1. rock-salt MnN in Fm3̄m: HSEsol net spin magnetization integrated over the cell 63.18 Bohr magnetons, maximum local spin moment 3.761 Bohr magnetons; vs experiment: MnN (theta-MnN, tetragonally distorted NaCl type, I4/mmm): ordered moment = 3.3 μB (for Mn, 300 K, neutron powder diffraction)
2. CsBiSTe in R3m, (112̄0) surface plane, slab thickness = 10.9 Å: sX-LDA calculated minimum direct band gap 1.583 eV
3. BaMg₂Au, thin (001)-oriented layer, with a thickness of about 13 Å, orientation given in the ordered crystal's own axes: HSEsol calculated band gap E_g 0.0 eV
4. Ba₂HgIn in Immm: MACE-MPA-0 (machine-learned potential) polycrystalline P-wave velocity 2.723 km s⁻¹, polycrystalline transverse sound velocity 1.601 km s⁻¹, Debye characteristic temperature from elastic data 157.1 K
5. Mg2TiGa in P4/mmm, Sc substituting for Ti, 1 in 8: HSE12 electronic DOS in a window of about ±0.4 eV centered on the Fermi energy 0.378 states/eV per atom
6. Sn₂Si₅ in P1, Ge_Si (site 7 of 10), site fraction 1/20: DFT-r2SCAN substitution energy E_sub 0.0 eV
7. MoRu2Ni2 in I4mm, (110) surface, 7.4 Å film: DFT-HSE06 electronic DOS in a window of about ±0.2 eV centered on the Fermi energy 0.900 states/eV per atom
8. Pt7Ni in Fm-3m, Co substituting for Ni, 1 in 4: DFT-PBEsol substitution energy E_sub -0.1 eV